1. trigonal Ge2S4Sc2Se (P3m1, no. 156): PET-OMat-S (machine-learned potential) (remark: doubtful: it includes the strain energy of another functional's geometry) enthalpy of mixing ΔH_mix from the P-3m1 end members Sc2Ge2Se5 and Sc2Ge2S5 16.96 meV per atom
2. Hf3ZrSe8 (P2/m), sheet, 2 layers: DFT (PBE) electron affinity (EA) 5.10 eV
3. rhombohedral Fe6Ge4Li (R-3m, no. 166): MACE-MPA-0 (machine-learned potential) V/N 13.0 Å³ per atom; vs experiment: volume = 13.13 Å³/atom (diffraction)
4. orthorhombic La3NbO7 (Cmcm, no. 63): DFT (PBE) (remark: doubtful) conduction-band effective mass 1.48 mₑ
5. Mg2SiO4 (P-3m1), N substituting for O (site 2 of 2), 1 in 24: DFT (r2SCAN) total magnetic moment per cell 1 Bohr magnetons, highest spin magnetic moment among all atomic sites 0.530 Bohr magnetons
6. rhombohedral ordered In0.5Al0.5N (R3m, no. 160), substitutional Si impurity at the In site, substituted fraction x = 1/7: DFT (r2SCAN) (remark: doubtful) substitution energy E_sub -2.20 eV
7. Pb3Se2Te (Immm), (001) surface, 6.6 Å film: DFT-LDA (remark: doubtful: it includes the strain energy of another functional's geometry) surface energy σ 0.70 J m⁻²
8. rhombohedral ordered Hg0.5Zn0.5Se (R3m, no. 160): HSEsol calculated width of the largest electronic gap close to EF 0.614 eV, calculated ε(lowest unoccupied) − ε(highest occupied) 0.614 eV
9. C16 FeZr2, (101)-oriented surface, d_slab = 4.2 Å: DFT (PBEsol) density of electronic states g(E) within roughly 0.2 eV on either side of the Fermi level 1.246 states/eV per atom
10. 2H-tungsten(IV) selenide: rev-vdW-DF2 lattice parameter a 3.302 Å, c-axis lattice parameter 13.09 Å; vs experiment: a = 3.282, c = 12.96 Å (2H hexagonal, quoted from earlier work)
11. trigonal ordered Sc0.5Al0.5N (P3m1, no. 156), (11-20)-oriented surface, d_slab = 6.7 Å: DFT-LDA (remark: doubtful: it includes the strain energy of another functional's geometry) surface energy σ 1.73 J m⁻²
12. trigonal PtSTe (P3m1, no. 156), (11-20)-oriented surface, d_slab = 5.8 Å: DFT (PBEsol) work function φ 5.13 eV
13. In, (0001) film, about 14 Å thick, with Cu for the outermost In: DFT (PBEsol) (remark: doubtful) density of electronic states g(E) within roughly 0.2 eV on either side of the Fermi level 0.381 states/eV per atom
14. vacancy-ordered double perovskite cesium hexabromoplatinate(IV), (110)-oriented surface, d_slab = 11.7 Å: PET-OMAD-S (machine-learned potential) surface energy σ 0.09 J m⁻²
15. monoclinic CoGePdSi (P2_1, no. 4), (100)-oriented surface, d_slab = 14.1 Å: DFT (PBEsol) density of electronic states g(E) within roughly 0.2 eV on either side of the Fermi level 0.534 states/eV per atom
16. InGa4P3As2 (Cm), (010) surface, 4.0 Å film: DFT-LDA ionization potential 5.49 eV